Computed values

AgHg2InSe4 (No. 121) by PBEsol => elastic stiffness constant C44 21.18 GPa, Poisson's ratio (Hill) 0.376, polycrystalline P-wave velocity 3.216 km s⁻¹, speed of sound (shear waves, polycrystal) 1.436 km s⁻¹, θ_D^el 158.7 K
Hf2Se4SnTe2 (No. 156) by r²SCAN+rVV10 => cell volume per atom 27.6 Å³/atom
LaAg2GeSi (I4mm), +2.4% biaxial strain in the (001) plane, other dimensions held by HSE06 => density of electronic states g(E) within roughly 0.2 eV on either side of the Fermi level 0.224 states/eV per atom, strain energy 14.25 meV atom⁻¹, mean in-plane stress (negative in compression) 4.330 GPa
Cu2Nb (No. 71) by PET-OMat-S (machine-learned potential) (remark: doubtful: it relaxed to a cell whose proportions differ from the given one's by over 8%) => K_0 160 GPa
IrSr2Zn (No. 160) by MACE-MPA-0 (machine-learned potential) => elastic stiffness constant C44 6.28 GPa, Poisson's ratio (Hill) 0.290
AlPt4Ti (No. 65), constrained to the TiCu4Al lattice by PBEsol => wavenumber of the lowest-lying optical phonon at the Brillouin zone centre (negative if imaginary) -105.6 cm-1
SbGa3P4 (P3m1) by PBEsol => calculated band gap E_g 0.00 eV
Mo2NbRu (No. 216) by LDA => density of electronic states g(E) within roughly 0.2 eV on either side of the Fermi level 0.976 states/eV per atom
Cu4Hg2SiGeS8 (Pm), -0.5% uniaxial strain along [100] by r2SCAN (remark: without LO-TO splitting) => maximum zone-center phonon frequency (no LO-TO splitting) 502 cm-1
AlIn2P2Sb (No. 156), constrained to the In2GaP2Sb lattice by r2SCAN => calculated band gap E_g 0.00 eV
GaSeF (P21/m) by SevenNet-0+D3(BJ) (machine-learned potential) => wavenumber of the lowest-lying optical phonon at the Brillouin zone centre (negative if imaginary) 70.95 cm-1
M-O4TaY, P = 1.5 GPa by MACE-MPA-0 (machine-learned potential) (remark: without LO-TO splitting) => maximum zone-center phonon frequency (no LO-TO splitting) 786 cm-1 [measured: O4TaY (C2/c) at ambient pressure: highest zone-centre phonon = 825 cm⁻¹ (powder, Raman at room temperature)]